According to WC, hexagonal Bi1 Sb1 Sc2 (P63/mmc) (remark: doubtful: it includes the strain energy of another functional's geometry) has an enthalpy of formation of -0.88 eV per atom.

At the r²SCAN level, tetragonal K2 Li1 Na1 Te2 (P-4m2) shows a volume per atom of 32.7 A^3/atom.

According to r²SCAN, monoclinic Ga2 Pt1 Rh3 (P2/m) has a DOS near EF (about ±0.2 eV) of 0.660 states/eV per atom.

At the GGA-PBEsol level, full-Heusler ScCo2Sn (-1.5% biaxial strain in the (001) plane) shows a net magnetic moment μ of 0.26 μB/atom. Experiment gives unstrained ScCo2Sn (Fm-3m) a saturation moment per atom of 0.255 μB (at 4.2 or 5 K).

According to HSE, rhombohedral Ge1 Sc2 Se4 (R3m) has a calculated minimum vertical band gap of 1.356 eV.

According to GGA-PBEsol, Ag2InGaO4 (Pmma) has an enthalpy of formation of -1.16 eV per atom.

At the DFT-LDA level, hexagonal Ba2 Cu1 Sn2 Zn1 (P-6m2) shows a DOS near EF (about ±0.2 eV) of 0.545 states/eV per atom.

At the MACE-MPA-0 (machine-learned potential) level, orthorhombic Al1 Ca1 N1 O1 (Pmc21) shows a volume per atom of 13.6 A^3/atom.

According to HSE06+D3(BJ), Nb3SeS8 (C2/m) has a volume per atom of 18.6 A^3/atom.

At the HSE level, trigonal Al1 Ga2 Pt2 (P-3m1) (on the lattice of Ni2Ga2Al) shows a calculated band gap Eg of 0.00 eV.

According to r²SCAN, orthorhombic Cd1 O2 Zn1 (Pmc21) has a calculated band gap Eg of 0.47 eV.

According to r²SCAN, tetragonal Pd1 Ta2 (P4/nmm) has a volume per atom of 16.9 A^3/atom.

At the AM05 level, WO3 (P-421m) shows a volume per atom of 14.0 A^3/atom. When WO3 (P21/c) is measured, the volume is 13.24 Å³/atom (diffraction).

According to r²SCAN, rhombohedral Be3 Hg1 S3 Se1 (R3m) (-2% uniaxial strain along [11-20]) has a minimum optical phonon frequency ω_min at the Γ point (imaginary modes negative) of 35.51 1/cm, a one-third of the trace of the high-frequency dielectric tensor of 5.977 and a mean long-wavelength refractive index of 2.445.

According to r²SCAN, ZrNi5 (Cmmm) (+1.6% uniaxial strain along [010], other dimensions held) has a DOS near EF (about ±0.2 eV) of 1.022 states/eV per atom, a strain energy Es of 2.536 meV per atom and a uniaxial stress (tension positive) of 3.894 GPa.

According to GGA-PBEsol, rhombohedral Cd1 S1 (R3m) has a volume per atom of 24.7 A^3/atom. Measurements on Cd1 S1 (F-43m) find a volume of 24.81 Å³/atom (diffraction).

At the SevenNet-0 (machine-learned potential) level, orthorhombic Bi2 Cd1 In2 Mg3 (Fmmm) shows a maximum zone-centre vibrational frequency of the computational cell of 149.6 1/cm.

According to GGA-PBEsol, L12 Fe3Ga (Pm-3m) (+2% biaxial strain in the (001) plane, other dimensions held) has a DOS near EF (about ±0.2 eV) of 0.514 states/eV per atom, a ⟨vF⟩ of 2.640 10⁵ m/s, a near-EF spin polarization of -25.49 %, a largest local spin magnetic moment μ_spin of 2.415 μ_B, a strain energy Es of 10.34 meV per atom and an average in-plane normal stress (+ tensile, − compressive) of 7.025 GPa. When unstrained Fe3Ga (Fm-3m) is measured, the ordered moment is 1.5 μB (for Fe, 298 K, site A).

According to MACE-MPA-0 (machine-learned potential), orthorhombic Au2 Cu1 Ni1 (Pmmm) has a bulk modulus B of 143 GPa.

At the TASK level, trigonal Cl1 O6 Pt1 Rb1 (P312) shows an effective mass of electrons of 2.68 m_0.

According to PBEsol+DMFT, hexagonal As1 Ni1 Ta1 (P63/mmc) has a calculated band gap Eg of 0.00 eV.

At the MACE-MPA-0 (machine-learned potential) level, hexagonal Ge1 Hf1 Ni2 (P63/mmc) shows an enthalpy of formation of -0.64 eV per atom.

According to DFT-LDA, D022 TaNi3 (I4/mmm) has a DOS near EF (about ±0.2 eV) of 0.370 states/eV per atom and a ⟨vF⟩ of 4.429 10⁵ m/s.

At the HISS level, tetragonal As2 Cs1 Mg4 P1 (P4/mmm) (at 4.5 GPa) shows a minimum optical phonon frequency ω_min at the Γ point (imaginary modes negative) of 66.23 1/cm.